DFT results

compound, space group, case, theory, remark, result, experimental value
hexagonal Co4InBi, #187, at 12 GPa, SCAN, "doubtful: the cells may be in different spin or electronic states, so their differences needn't come from the stated change", magnetization M 0.70 Bohr magnetons per atom, -
MnPt6Ni5, P4/mmm, +1% biaxial strain in the (001) plane, DFT (PBE), -, (001) out-of-plane strain -1.320 %, -
rhombohedral ordered Mg0.5Zn0.5O, #166, -, WC, doubtful: it includes the strain energy of another functional's geometry, energy relative to the Pmmn phase 4.09 meV atom⁻¹, -
ZrTiSi2, Pmn21, -3% uniaxial strain along [010], DFT (PBEsol), "doubtful: the average over energy may be far from the value at the Fermi level itself, and can even change the other way", density of states within about 0.2 eV of the Fermi energy 0.285 states/eV per atom, -
monoclinic ordered Hg0.25Zn0.75S0.75Te0.25, #8, uniaxial strain ∥ [001]: -0.75%, Stillinger-Weber (force field), -, strain energy 0.328 meV atom⁻¹; longitudinal stress in uniaxial tension (+) or compression (−) -0.601 GPa, -
hexagonal SnPb3Br8, #187, -, rev-vdW-DF2, -, enthalpy of formation -0.99 eV atom⁻¹, -
BN, F-43m, at 3 GPa, PET-OMat-S (machine-learned potential), -, volume 5.9 Å³ per atom, BN (F-43m) at ambient pressure: volume 5.91 Å³/atom (diffraction)
monoclinic HfMo2N3, #8, -, DFT (PBE), doubtful: it includes the strain energy of another functional's geometry, relative energy vs. the C2/m ordering with 33% heteroatomic pairs -33.23 meV atom⁻¹, -
orthorhombic YCr2Fe4Ge6, #63, -, DFT (PBE), -, magnetization M 0.69 Bohr magnetons per atom, -
MnP-type platinum silicide, -, "uniaxial [001] strain of +3%, laterally clamped", PET-OMat-S (machine-learned potential), -, strain energy 11.06 meV atom⁻¹; longitudinal stress in uniaxial tension (+) or compression (−) 7.383 GPa, -
willemite-II silicon nitride, #220, uniaxial strain ∥ [111]: -2%, DFT (PBEsol), -, lowest optical-branch frequency at the BZ center (negative for an imaginary mode) 270.3 cm-1, -
tantalum diselenide, -, "nanosheet, strained +2% along both in-plane axes", DFT (PBEsol), -, lowest optical-branch frequency at the BZ center (negative for an imaginary mode) 130.4 cm-1, -
CdCu2O3, P3m1, +0.8% biaxial strain in the (0001) plane, DFT (PBEsol), -, volume 12.7 Å³ per atom, -
PbGeSeS3, P1, -, GLLB-SC, doubtful, effective mass of electrons 0.63 m0, -
monoclinic AlB5N3As3, #8, -, rSCAN, doubtful: it includes the strain energy of another functional's geometry, enthalpy of formation -0.19 eV atom⁻¹, -
FeCoPtNi, P4mm, -, r2SCAN meta-GGA, -, magnetization M 1.49 Bohr magnetons per atom, "Fe0.25Co0.25Ni0.25Pt0.25 (alloy, Fm-3m): saturation moment per atom 1.456 μB (50 K, isothermal magnetization curve)"
rock salt yttrium monoselenide, -, -, vdW-DF-cx, -, density of states within about 0.2 eV of the Fermi energy 0.494 states/eV per atom; average band velocity magnitude at E_F 8.573 10⁵ m/s, -
rhombohedral Co4NiSi10, #166, "under biaxial strain of +2.4% in the (10-10) plane, other dimensions fixed", PET-OMAD-S (machine-learned potential), -, strain energy 17.73 meV atom⁻¹; mean in-plane normal stress in the tension-positive convention 8.443 GPa, -
VAsBr, Cmmm, -, DFT (PBE), -, magnetization M 0.00 Bohr magnetons per atom, -
Zr3HfO8, P4/mmm, -, HSEsol, -, calculated electronic band gap 4.90 eV, -
trigonal ordered W0.5Mo0.5Se0.75Te1.25, #156, -, DFT-LDA, -, calculated electronic band gap 0.27 eV, -
cubic tin nitride, #220, -, DFT-LDA, doubtful: it includes the strain energy of another functional's geometry, enthalpy of formation 0.06 eV atom⁻¹, -
orthorhombic SbOH, #70, at 9 GPa, DFT (PBE), -, lattice parameter a 7.458 Å; b 7.642 Å; lattice parameter c 10.92 Å; calculated density 5.926 g/cm³; ⟨d_NN⟩ 2.074 Å; average distance from the Sb site to its 6 nearest neighbors 2.177 Å, -
trigonal lithium hexafluorozirconate, -, -, HSE06@PBE, -, "calculated direct gap E_g,dir 9.611 eV", -